Crystal	Space group	System	Functional	Remark	Result	measured
ordered Cs0.5K0.5BeBr3	Cm	+1.5% biaxial strain in the (100) plane, other dimensions held	HSE06	-	calculated lowest direct bandgap 5.703 eV	-
MnP-type WP	Pnma	-2% biaxial strain in the (010) plane	r2SCAN	-	lattice parameter a 5.622 Å; lattice parameter b 3.329 Å; unit-cell edge length c 6.083 Å; mass density 12.53 g/cm³; mean NN distance 2.437 Å; distance from phosphorus to the closest atom in its first coordination shell 2.437 Å	WP (MnP-type orthorhombic, Pnma): a = 5.722, b = 3.243, c = 6.211 Å (300 K, Pnma setting, powder X-ray diffraction, on the paper's own axes); unstrained WP (Pnma): density 12.4 g/cm³
PtSSe	R-3m	+5.4% shear strain between [1-100] and [0001]	r2SCAN+D3(BJ)	-	elastic strain energy 1.780 meV/atom; tangential stress 0.373 GPa	-
Na2SiTeO6	R3	-	PBEsol	doubtful	harmonic average of the effective mass of holes over crystal directions 5.378 m_e	-
ZnSc2Zr	P4/mmm	-	PBEsol	-	E_f -0.20 eV atom⁻¹	-
PbSi7C8	F-43m	-	r2SCAN	-	lowest q = 0 optical phonon frequency ν_opt (minus sign if imaginary) 137.3 1/cm; Tr(κL)/3 at 300 K 117.7 W/(m·K); direction-averaged lattice contribution to the thermal conductivity at 300 K with every element isotopically pure 126.6 W/(m·K)	-
YRh2B2	Fddd	-	PBEsol	-	bulk modulus K 188 GPa	-
MgHg2STe2	P3m1	-	LDA	-	E_f -0.50 eV atom⁻¹	-
SrAgPdGe2	I-4m2	-	r2SCAN+SOC	-	average volume per atom 20.5 A^3/atom	-
La2Y2Sn2O	I4/mmm	-	PBEsol	-	elastic stiffness coefficient c33 119.3 GPa; elastic stiffness coefficient c44 24.32 GPa; Poisson's ratio νH in the Hill approximation 0.285; speed of sound (longitudinal, polycrystalline) 4.364 km/s; polycrystalline transverse sound velocity 2.392 km/s; Debye temperature from elastic constants 268.1 K	-
Hf2CrN3	Immm	-	vdW-DF-C09	-	near-Fermi-level density of states (DOS, window half-width ≈ 0.2 eV) 0.297 states/eV per atom; spin polarization near the Fermi level -23.73 %; maximum site-projected spin moment 2.325 Bohr magnetons	-
Ba2TaO4	I4/mmm	-	PBEsol	without LO-TO splitting	top zone-centre optical mode 558 1/cm	-
SrZrPd2	P4/mmm	-1% biaxial strain in the (001) plane	rMS-RPBEl	-	near-Fermi-level density of states (DOS, window half-width ≈ 0.2 eV) 0.642 states/eV per atom; mean carrier speed at the Fermi energy 4.187 10⁵ m/s; elastic strain energy 2.157 meV/atom; average in-plane normal stress (+ tensile, − compressive) -1.396 GPa	-
BaSrYAsO6	F-43m	-	GW (G0W0@r2SCAN)	-	calculated lowest direct bandgap 6.235 eV	-
PdNiAuIn	Pmmm	-3% biaxial strain in the (001) plane	rev-vdW-DF2	doubtful	mean carrier speed at the Fermi energy 4.315 10⁵ m/s	-
CuInPbTe3Se	P1	-	SCAN+rVV10	-	near-Fermi-level density of states (DOS, window half-width ≈ 0.2 eV) 0.191 states/eV per atom	-
Ba2ZrPbO6	Fm-3m	+0.5% uniaxial strain along [111]	PET-MAD-S 1.6 (machine-learned potential)	-	average volume per atom 15.4 A^3/atom	-
Cs2SnCl4IBr	I4mm	-	LAK	-	E_f -1.71 eV atom⁻¹	-
ordered Mg0.25Cd0.75	Pm-3m	-	PET-OMAD-S (machine-learned potential)	-	speed of sound (longitudinal, polycrystalline) 3.026 km/s; polycrystalline transverse sound velocity 1.190 km/s; Debye temperature from elastic constants 146.4 K	-
Sc2TeSe3	P1	-3% biaxial strain in the (010) plane	HSE06	-	calculated band gap 0.81 eV	-
BaPdZn2In	Imm2	at 2 GPa	PBEsol	-	lowest q = 0 optical phonon frequency ν_opt (minus sign if imaginary) -27.58 1/cm	-
Mg3Y6Cu2Ni	Cmmm	-	optB88-vdW	-	near-Fermi-level density of states (DOS, window half-width ≈ 0.4 eV) 0.860 states/eV per atom	-
Li6YLuAs4	C2/m	-	PET-OMat-S (machine-learned potential)	-	lowest q = 0 optical phonon frequency ν_opt (minus sign if imaginary) 81.65 1/cm	-
pyrochlore Lu2V2O7	-	-	MACE-MPA-0 (machine-learned potential)	-	lowest q = 0 optical phonon frequency ν_opt (minus sign if imaginary) 45.52 1/cm	-
Zr10AgAu	C2/m	-	PBEsol	-	lowest q = 0 optical phonon frequency ν_opt (minus sign if imaginary) -29.33 1/cm	-
CaZn2Al	R-3m	on the lattice of CaCu2Al	r2SCAN	-	electrical resistivity at 300 K 17.3 uOhm cm	-
NaGeSb	P3m1	-	BEEF-vdW	-	E_f -0.19 eV atom⁻¹	-
Sc2IrCu	Fm-3m	-	HSE06	-	calculated band gap 0.00 eV	-
MoOBr2Cl2	P1	-	HSE06+D3(BJ)	-	maximum zone-centre phonon frequency ω_max of the modelled cell 1039 1/cm; mixing energy relative to MoOCl4 and MoOBr4 in the I4 structure 0.962 meV/atom	-
ordered BaGaAlSe2.5S1.5	P1	-	PBEsol	-	εs 9.4	-
ordered YHf0.75Zr0.25As	C2/m	-	optB88-vdW	-	near-Fermi-level density of states (DOS, window half-width ≈ 0.4 eV) 0.855 states/eV per atom	-
CuAlSeS	Pm	-	DD-r2SCANH	-	calculated band gap 4.51 eV	-